## AlGaPAs (space group No. 25), 6 GPa
LDA results
theoretical lowest direct band-gap energy E_dir: 1.300 eV

## ilmenite SnZnO3, shear strain of +1.5% between the [11-20] and [0001] directions
HSE06 results
theoretical lowest direct band-gap energy E_dir: 3.362 eV
median ħω of optical transitions: 10.54 eV
expt.: unstrained SnZnO3 (R-3): optical gap = 3.7 eV (at an unstated temperature, by optical absorption)

## AgC4N3 (space group No. 46), +1.6% biaxial strain parallel to (010), zero out-of-plane strain
PBEsol+D3(BJ) results
theoretical lowest direct band-gap energy E_dir: 3.507 eV

## Cd3PCl3 (space group No. 6)
DD-PBE0 results
theoretical lowest direct band-gap energy E_dir: 2.881 eV

## TiW2S5Te (space group No. 8)
optB86b-vdW results
theoretical lowest direct band-gap energy E_dir: 0.361 eV

## Al2InAs3 (space group No. 44), +1% [001] uniaxial strain
PBEsol results
theoretical lowest direct band-gap energy E_dir: 0.983 eV

## AlAgMgSe3 (space group No. 8)
r2SCAN0 results
theoretical lowest direct band-gap energy E_dir: 2.899 eV

## PtHf2Se6 (space group No. 148)
GW (G₀W₀@HSE06) results
theoretical lowest direct band-gap energy E_dir: 2.090 eV

## Al5GaSbAs5 (space group No. 25), shear strain of +4.5% between the [100] and [010] directions
B1WC results
theoretical lowest direct band-gap energy E_dir: 1.663 eV

## C10H7N3 (space group P-1), +1.2% biaxial strain in the (010) plane
HSE12s results
theoretical lowest direct band-gap energy E_dir: 3.132 eV

## C10H18Br2N4S2Sn (space group No. 2), 3 GPa
r2SCAN+D3(BJ) results
theoretical lowest direct band-gap energy E_dir: 3.808 eV

## Bi6O8Te (space group No. 148)
GW (G₀W₀@HSE06) results
theoretical lowest direct band-gap energy E_dir: 3.069 eV
median ħω of optical transitions: 5.848 eV

## LiAgC2 (space group P-6m2)
optPBE-vdW results
theoretical lowest direct band-gap energy E_dir: 2.369 eV

## PtS (space group No. 84), -2% (100) biaxial strain
HSE06 results
theoretical lowest direct band-gap energy E_dir: 1.281 eV
E_strain: 11.02 meV per atom
mean in-plane normal stress in the tension-positive convention: -5.136 GPa
expt.: unstrained PtS (tetragonal, B17, P42/mmc): optical gap = 0.8 eV (polycrystal)

## Sr2OTe (space group No. 129), 8 GPa
evGW0@r2SCAN results
theoretical lowest direct band-gap energy E_dir: 3.009 eV
median ħω of optical transitions: 7.465 eV

## SnY2Te4 (space group No. 8), 1.5 GPa
HSE06 results
theoretical lowest direct band-gap energy E_dir: 1.092 eV
harmonic average of the effective mass of holes over crystal directions: 0.646 m0